Simulation summary

formula & space group & system & measured & method & calculated band gap [eV] \\
\hline
Ag1 Bi1 Cs2 & Cmcm, no. 63 & - & - & hybrid DFT (HSE06) & 1.46 \\
copper monoxide (CuO) & I4/mmm, no. 139 & - & - & hybrid DFT (HSE06) & 3.01 \\
hexagonal strontium monoaluminate & P6$_{3}$22, no. 182 & - & SrAl2O4 (P21): band gap 6.5 eV & hybrid DFT (HSE06) & 5.16 \\
cubic cesium hexaiodotitanate & - & - & optical gap 1.02 eV (powder, indirect optical onset) & hybrid DFT (HSE06) & 1.80 \\
Br2 O2 Sr2 Zn1 & I4/mmm, no. 139 & - & - & hybrid DFT (HSE06) & 3.25 \\
Lu3YTeSe5 & Cm & - & - & hybrid DFT (HSE06) & 1.65 \\
As1 Ge1 La1 O6 & P312, no. 149 & - & - & hybrid DFT (HSE06) & 5.83 \\
F44 La6 Sr1 Zr6 & R3, no. 146 & - & - & PBE0 & 9.43 \\
Ag1 B1 Se2 & I$\bar{4}$2d, no. 122 & - & - & DFT (r2SCAN) & 2.12 \\
Ca3 S2 Se1 & I4/mmm, no. 139 & - & - & HSEsol & 3.04 \\
Be2 Mg1 N2 & I4/mmm, no. 139 & - & - & r²SCAN+rVV10 & 0.79 \\
bismuth tellurium bromide (BiTeBr) & Pnma, no. 62 & - & BiTeBr (P3m1): band gap 0.47 eV (295 K, indirect, absorption edge) & hybrid DFT (HSE06) & 1.79 \\
tin difluoride (SnF$_{2}$) & P4$_{1}$2$_{1}$2, no. 92 & - & - & hybrid DFT (HSE06) & 4.25 \\
Rb2 S6 Sb2 Ti1 & R$\bar{3}$, no. 148 & - & - & DD-r²SCANH with spin-orbit coupling & 1.90 \\
CuAu-type CGSe & - & - & CuGaSe2 (chalcopyrite, I-42d): band gap 1.68 eV & hybrid DFT (HSE06) & 0.95 \\
Ra4TiSi3O12 & P1 & - & - & hybrid DFT (HSE06) & 5.40 \\
half-Heusler LiMgAs & - & - & - & an optimally tuned hybrid with spin-orbit coupling & 2.21 \\
Ba4 Fe3 O12 Ti1 & Cm, no. 8 & - & - & r²SCANh & 1.50 \\
Ga1 Ir1 Zn1 & Pmmm, no. 47 & - & - & DFT (r2SCAN) & 0.00 \\
PMW (Pb$_{2}$MgWO$_{6}$) & R3, no. 146 & - & - & hybrid DFT (HSE06) & 3.36 \\
Li4 O7 Ta2 & P4mm, no. 99 & - & - & DFT (r2SCAN) & 1.10 \\
C18 Cu1 Lu10 Mn12 & I$\bar{4}$3m, no. 217 & - & - & DFT (r2SCAN) & 0.00 \\
CaLuRh3Si & R3m & no spin & - & DFT (r2SCAN) & 0.00 \\
CrVO4-type InPO4 & Cmcm & - & band gap 4.5 eV (orthorhombic) & hybrid DFT (HSE06) & 4.48 \\
BaS3 & P-421m & start: r²SCAN & BaS3 (P-421m): band gap 2.51 eV (nanostructure, diffuse reflectance) & GW (G₀W₀@r²SCAN) & 3.02 \\
Be1 Cd4 Se5 & I$\bar{4}$, no. 82 & - & - & DD-r²SCANH with spin-orbit coupling & 2.23 \\
thallium tetrafluoroaluminate (TlAlF$_{4}$) & P4/mbm, no. 127 & - & - & DFT (r2SCAN) & 4.71 \\
As3 Cs1 Na2 Zn3 & P6$_{3}$/mcm, no. 193 & - & - & hybrid DFT (HSE06) & 0.94 \\
Cu1 Mn1 O5 S1 & C2/c, no. 15 & - & - & DFT (r2SCAN) & 0.00 \\
Ca3AsN & Pm-3m & - & - & hybrid DFT (HSE06) & 1.49 \\
Na2CuTe2 & Cmce & - & - & r²SCAN+rVV10 & 0.75 \\
nickel tungsten oxide (NiWO$_{4}$) & P$\bar{4}$2$_{1}$m, no. 113 & - & NiWO4 (monoclinic wolframite, P2/c): band gap 3.0 eV (powder, 300 K, optical absorption) & r²SCAN+U & 2.89 \\